B19 VPt (Pmma), +0.8% uniaxial strain along [010]; r²SCAN; lattice parameter a 4.369 Å; cell length b 2.702 Å; cell parameter along the c axis 4.770 Å; crystallographic density D$_x$ 14.51 g/cm³; mean nearest-neighbour distance 2.665 Å; shortest Pt nearest-neighbour distance 2.665 Å; vs measured: VPt (Pmma): a = 4.42 Å (on the paper's own axes)
PdSe$_2$ (palladium diselenide) (P2$_1$/c), (001)-plane biaxial strain: +2%; rVV10; lattice parameter a 4.317 Å; cell length b 6.044 Å; cell parameter along the c axis 6.066 Å; crystallographic density D$_x$ 6.324 g/cm³; mean nearest-neighbour distance 2.486 Å; shortest Pd nearest-neighbour distance 2.526 Å; vs measured: unstrained PdSe2 (distorted pyrite-type orthorhombic, Pbca): density = 6.77 g/cm³
Au6LiAg (Cmmm); r²SCAN; lattice parameter a 5.722 Å; cell length b 8.262 Å; cell parameter along the c axis 5.752 Å; crystallographic density D$_x$ 15.84 g/cm³; mean nearest-neighbour distance 2.845 Å
HFeO$_2$ (P1); r2SCAN+rVV10; lattice parameter a 3.080 Å; cell length b 3.815 Å; cell parameter along the c axis 6.383 Å; crystallographic density D$_x$ 4.054 g/cm³; mean nearest-neighbour distance 1.474 Å; vs measured: HFeO2 (goethite, Pnma): density = 4.28 g/cm³ (natural mineral, given as specific gravity)
CdGdNiGe$_2$ (F222); GGA-PBEsol; lattice parameter a 5.778 Å; cell length b 5.788 Å; cell parameter along the c axis 10.83 Å; crystallographic density D$_x$ 8.689 g/cm³; mean nearest-neighbour distance 2.610 Å; average nearest-neighbor distance around Ni (CN = 4) 2.532 Å
Nb$_3$Au (Pm-3n), (111)-plane biaxial strain: +3%; r²SCAN; lattice parameter a 5.261 Å; crystallographic density D$_x$ 10.88 g/cm³; mean nearest-neighbour distance 2.703 Å; shortest Nb nearest-neighbour distance 2.632 Å; longest Nb bond length in the first coordination shell 3.363 Å; (111) out-of-plane strain -3.587 %; vs measured: unstrained Nb3Au (A15, Pm-3n): a = 5.2 Å
ZnO (zinc oxide) (I4cm), (110)-plane biaxial strain: -4.5%; r²SCAN; lattice parameter a 6.394 Å; cell parameter along the c axis 4.969 Å; crystallographic density D$_x$ 5.341 g/cm³; mean nearest-neighbour distance 1.878 Å; shortest O nearest-neighbour distance 1.854 Å; longest O bond length in the first coordination shell 1.999 Å; vs measured: unstrained ZnO (zincite, P63mc): density = 5.66 g/cm³ (293 K)
In$_3$GaSe$_4$ (R3m), [11-20] axis strained uniaxially by -0.8%; r2SCAN+D3(BJ); lattice parameter a 3.950 Å; cell parameter along the c axis 50.26 Å; crystallographic density D$_x$ 5.383 g/cm³; mean nearest-neighbour distance 2.595 Å; shortest Ga nearest-neighbour distance 2.514 Å; longest Ga bond length in the first coordination shell 2.615 Å
HfZrGe2As2 (P4mm); GGA-PBEsol; lattice parameter a 3.644 Å; cell parameter along the c axis 8.227 Å; crystallographic density D$_x$ 8.587 g/cm³; mean nearest-neighbour distance 2.686 Å
corundum-type In2O3 (R-3c), -0.75% biaxial strain in the (11-20) plane; r²SCAN; lattice parameter a 5.486 Å; cell parameter along the c axis 14.45 Å; crystallographic density D$_x$ 7.290 g/cm³; mean nearest-neighbour distance 2.122 Å; shortest In nearest-neighbour distance 2.121 Å; longest In bond length in the first coordination shell 2.260 Å; vs measured: unstrained In2O3 (corundum type, R-3c): a = 5.49, c = 14.52 Å; unstrained In2O3 (rhombohedral, R-3c): density = 7.31 g/cm³
KAg$_2$BiCl$_6$ (R-3); r²SCAN; lattice parameter a 6.938 Å; cell parameter along the c axis 22.25 Å; crystallographic density D$_x$ 3.634 g/cm³; mean nearest-neighbour distance 2.763 Å
ScTiSi (P4/nmm); r²SCAN; lattice parameter a 3.883 Å; cell parameter along the c axis 7.211 Å; crystallographic density D$_x$ 3.694 g/cm³; mean nearest-neighbour distance 2.729 Å; average nearest-neighbor distance around Si (CN = 9) 2.764 Å